Simulation summary

Crystal  Space group  Case  Method  Remark  Result  lab value
trigonal ordered In₀.₂₅Ga₀.₇₅Se  P3m1  lattice parameters set to InGa₃S₄ values  DFT-HSE06  -  theoretical bandgap 1.44 eV  -
monoclinic ordered Ge₀.₁₂₅Si₀.₈₇₅  Pm  uniaxial strain ε = -2.4% along [001]  DFT-PBEsol  -  volume per atom 20.1 Å³ per atom  -
LiAgCl2  P3m1  -  WC+SOC  doubtful  reciprocal of the direction-averaged inverse hole effective mass 3.312 m0  -
wurtzite indium(III) antimonide  P6₃mc  uniaxial strain ε = -0.75% along [11̄00]  DFT (LDA)  without LO-TO splitting  maximum zone-center phonon frequency (no LO-TO splitting) 188 cm^-1  unstrained InSb (zinc blende, F-43m): highest zone-centre phonon 180 cm⁻¹ (Raman spectroscopy)
monoclinic ScBAs₂  Cm  -  DFT-PBE  -  smallest first-neighbour distance of scandium 2.524 Å; d_max from Sc to its first coordination shell 3.452 Å  -
ordered In₀.₅Ga₀.₅Se  -  freestanding sheet  DFT-PBE  -  theoretical bandgap 1.37 eV  -
LaLuS3  P3m1  -  HSE06@PBE  -  theoretical bandgap 3.03 eV  -
Ti2C  Fd-3m  -3% biaxial strain in the (001) plane  SevenNet-0 (machine-learned potential)  -  volume per atom 13.0 Å³ per atom  -
orthorhombic Si₃CGe₂  Imm2  under biaxial strain of +3% in the (001) plane  GFN1-xTB (tight binding)  -  volume per atom 18.7 Å³ per atom  -
orthorhombic PtNiGe₂  Pmc2₁  uniaxial strain ε = -2% along [001]  DFT-PBE  -  unit-cell parameter a 3.639 Å; lattice parameter b 6.121 Å; lattice parameter c 5.472 Å; crystal density 10.87 g/cm3; average nearest-neighbour interatomic distance 2.421 Å; smallest first-neighbour distance of platinum 2.465 Å  -
tetragonal Ca₂PbSnF₈  P4mm  -  DFT (LDA)  doubtful: it includes the strain energy of another functional's geometry  formation energy from the elements -3.19 eV/atom  -
Al4Te2SeS  P3m1  -  HSE06@PBE  -  theoretical minimum direct band gap 1.909 eV  -
cubic perovskite rubidium lead triiodide  -  -  SevenNet-0 (machine-learned potential)  -  volume per atom 51.9 Å³ per atom  -
monoclinic ordered BiSbSe₀.₅Te₂.₅  Pm  -  PET-MAD-S 1.6 (machine-learned potential)  -  formation energy from the elements -0.24 eV/atom  -
wolframite nickel(II) tungstate  -  uniaxial strain ε = -1.2% along [100]  DFT-PBE  -  largest local spin magnetic moment μ_spin 1.552 μB; E_strain 0.821 meV per atom; σ (uniaxial, tension positive) -1.798 GPa  NiWO4 (P2/c): ordered moment 2.25 μB (for Ni, by neutron diffraction, on a single crystal)
27R-carborundum  R3m  -  DFT-PBEsol  -  reciprocal of the direction-averaged inverse hole effective mass 0.623 m0  SiC (4H, P63mc): hole mass 1 m_e (300 K)
monoclinic ordered W₀.₅Mo₀.₅O₃  P2₁  uniaxial strain ε = +3% along [010]  PET-OMAD-S (machine-learned potential)  -  volume per atom 14.0 Å³ per atom  -
rhombohedral KSbS₂  R3̄m  -  TPSS  -  formation energy from the elements -0.72 eV/atom  -
WSeTe  -  freestanding sheet, +4.5% in-plane biaxial strain  DFT-r2SCAN  -  E_strain 51.89 meV per atom; avg. in-plane σ_2D (tension > 0) 4.994 N/m  -
cubic HfO2  Fm-3m  at 3 GPa  SevenNet-l3i5 (machine-learned potential)  -  volume per atom 10.8 Å³ per atom  HfO2 (Fm-3m) at ambient pressure: volume 11.15 Å³/atom (diffraction)
orthorhombic CaMnSbBr  Pmm2  -  MACE-MPA-0 (machine-learned potential)  not the ground state; without LO-TO splitting  maximum zone-center phonon frequency (no LO-TO splitting) 227 cm^-1  -
rhombohedral ordered Si₀.₅Ge₀.₅  R3̄m  uniaxial strain ε = +1% along [0001]  DFT (LDA)  -  average Poisson strain -0.169 %  -
tetragonal ordered Cd₀.₅Zn₀.₅Te  P4̄m2  -  DFT-PBE  -  volume per atom 33.2 Å³ per atom  -
half-Heusler NiMnSb  -  P = 15 GPa  DFT-PBE  -  theoretical bandgap 0.00 eV  NiMnSb (C1_b half-Heusler, F-43m) at ambient pressure: band gap 0 eV (metallic, no gap)